titanium aluminum carbide (Ti2AlC) [R3m, No. 160] was studied in DFT-r2SCAN, where its theoretical band gap equals 0.00 eV. When Ti2AlC (MAX phase, P63/mmc) is measured, the band gap is 0 eV (a metal, no gap).

Within DFT-HSE06, the (100) face of Cd1 Ge1 K2 Se4 [I-4, No. 82] (7.5 Å film) is found to have a theoretical band gap of 2.39 eV.

The (100) face of tetragonal Heusler MnRh2Sb (6.1 Å film) was studied in r2SCAN+rVV10, where its theoretical band gap equals 0.00 eV.

Within r2SCAN+rVV10, the (110) surface of NiCu3 [P4/mmm] (7.1 Å film) is found to have a theoretical band gap of 0.00 eV. In experiments on bulk Cu0.75Ni0.25 (alloy, Fm-3m), the band gap is 0 eV (metallic, no gap).

Within DFT-HSE06, the (110) face of titanium aluminum antimonide (Ti4AlSb) [C2/m, No. 12] (13.6 Å film) is found to have a theoretical band gap of 0.00 eV.

The (010) face of scandium zirconium oxide (Sc2Zr2O7) [C2/m, No. 12] (13.3 Å film) was studied in HSE12, where its theoretical band gap equals 5.91 eV.

Within DFT-HSE06, cadmium selenide (CdSe) [C2, No. 5] (remark: doubtful) is found to have a theoretical band gap of 0.91 eV. In experiments on CdSe (P63mc), the band gap is 1.7 eV (300 K).

CdSiP2 chalcopyrite was studied in HISS, where its theoretical band gap equals 2.28 eV. Experiment gives CdSiP2 (I-42d) a band gap of 2.2 eV.

Al1 Ni5 S1 Se1 [Cmcm, No. 63] was studied in PBEsol+DMFT, where its theoretical band gap equals 0.00 eV.

The (110) face of ordered TiIn0.8Al0.2 [P4/mmm, No. 123] (8.3 Å film) was studied in DFT-r2SCAN, where its theoretical band gap equals 0.00 eV.

Within DFT-r2SCAN, a thin film exposing the (001) face of intermetallic Li2CuSn2 (about 10 Å thick, with In for the outermost Li) is found to have a theoretical band gap of 0.00 eV.

Within HSE12s, the (110) face of intermetallic AgSn [I4/m, No. 87] (15.0 Å film) is found to have a theoretical band gap of 0.00 eV.

Within HSE03, the (001) face of tantalum tungsten carbide (Ta2WC3) [I4/mmm, No. 139] (13.2 Å film) is found to have a theoretical band gap of 0.00 eV.

Within DFT-PBEsol, the (001) face of epsilon-Cu3Sn [Pmmn, No. 59] (9.6 Å film) is found to have a theoretical band gap of 0.00 eV. Measurements on bulk Cu3Sn (Cmcm) find a band gap of 0 eV (metallic, no gap).

The (11-20) face of palladium telluride (Pd2Te3) [R-3m, No. 166] (6.0 Å film) was studied in DFT-HSE06, where its theoretical band gap equals 0.00 eV.

Within DFT-HSE06, the (100) surface of BaIrCu [C2/m] (21.2 Å film) is found to have a theoretical band gap of 0.00 eV.

strontium titanium antimonide (SrTiSb2) [R-3m, No. 166] was studied in HSEsol, where its theoretical band gap equals 0.00 eV.

Within DFT-PBEsol, Ba1 Co1 O8 Se2 [C2/m, No. 12] (remark: doubtful: the cell isn't fully relaxed) is found to have a theoretical band gap of 0.00 eV.

The (101) surface of Au2Zn2In [I4/mmm] (10.7 Å film) was studied in optB88-vdW, where its theoretical band gap equals 0.00 eV.

Within r2SCAN+D3(BJ)-ATM, the (11-20) surface of KNaPH [P3m1] (9.9 Å film) is found to have a theoretical band gap of 1.07 eV.

The (11-20) surface of Sc4InC2S [P-6m2] (5.0 Å film) was studied in DFT-r2SCAN, where its theoretical band gap equals 0.00 eV.

Within DFT-r2SCAN, the (010) face of ordered ZnSe0.5Te0.5 [Cm, No. 8] (10.4 Å film) is found to have a theoretical band gap of 2.22 eV. Measurements on bulk ZnSe0.5Te0.5 (alloy, F-43m) find a band gap of 2.3 eV.

The (010) surface of Al2Si2O7 [P21/c] (14.0 Å film) was studied in N12-SX, where its theoretical band gap equals 6.46 eV.

A nanosheet of Br4 Nb1 O1 Tl1 [C2, No. 5] (2 layers) was studied in HSEsol, where its theoretical band gap equals 1.83 eV.

The (101) surface of Ca3Y [P4/nmm] (11.1 Å film) was studied in DFT-HSE06, where its theoretical band gap equals 0.00 eV.

Ag3 S3 Te1 [P2_1/m, No. 11] was studied in r2SCAN+SOC, where its theoretical band gap equals 0.00 eV.

A nanosheet of aluminum selenide (AlSe) [P6_3mc, No. 186] (2 layers) was studied in BLYP+D3(BJ), where its theoretical band gap equals 1.71 eV.

Within DFT-HSE06, the (100) face of intermetallic Hf2Cu2Ga [P4/mbm, No. 127] (13.0 Å film) is found to have a theoretical band gap of 0.00 eV.

Within DFT-HSE06, Ba2Sr2PbTe5 [Amm2] is found to have a theoretical band gap of 1.94 eV.

The (100) face of intermetallic TaMo3 [C2/m, No. 12] (7.9 Å film) was studied in DFT-HSE06, where its theoretical band gap equals 0.00 eV.

The (11-20) face of intermetallic LaPdAuIn [R3m, No. 160] (4.7 Å film) was studied in r2SCAN+SOC, where its theoretical band gap equals 0.00 eV.

Within optB88-vdW, the (100) face of titanium aluminum nitride (TiAl3N4) [I4/mmm, No. 139] (8.2 Å film) is found to have a theoretical band gap of 0.00 eV.